First-principles data

crystal, space group, case, method, result, experiment
VMnAl2, F-43m, "ε_[110] = -2%, uniaxial", rSCAN, calculated smallest direct gap 0.578 eV, -
Ga2AlN3, I-4m2, "(110) plane strained biaxially by -2.25%, remaining dimensions unchanged", MS2, calculated smallest direct gap 2.695 eV, "Ga2AlN3 (alloy, P63mc): band gap 4.09 eV (film, photoluminescence peak)"
CdZn5S4Te2, Cm, -, HSE, calculated smallest direct gap 1.764 eV, -
CO2 (carbon dioxide), Pa-3, at 2 GPa, DD-RSH-CAM, calculated smallest direct gap 12.49 eV, -
In2Al5As4P3, R3m, (0001) in-plane biaxial strain of +0.5%, r²SCAN, calculated smallest direct gap 1.672 eV, -
Pt2SSe, P-4m2, -, LDA, calculated smallest direct gap 0.193 eV, -
CsCaCl3 (cesium calcium chloride), P4/mbm, -, HSE, calculated smallest direct gap 6.976 eV, -
BaInBO3F2, P6_3/m, -, HSE, calculated smallest direct gap 6.025 eV, -
BaFI, P-6m2, -, HSE, calculated smallest direct gap 4.527 eV, -
ordered Ge0.75Si0.25, P-4m2, at 2 GPa, r²SCAN, calculated smallest direct gap 0.860 eV, -
Sr3CaS4, P4/mmm, -, HSE, calculated smallest direct gap 3.439 eV, -
Cu2CaGeTe4, I-42m, "-2.4% biaxial strain in the (100) plane, other dimensions held", HSE, "calculated smallest direct gap 1.788 eV; energy relative to the unstrained cell 10.03 meV/atom; mean in-plane stress, positive in tension -2.292 GPa", -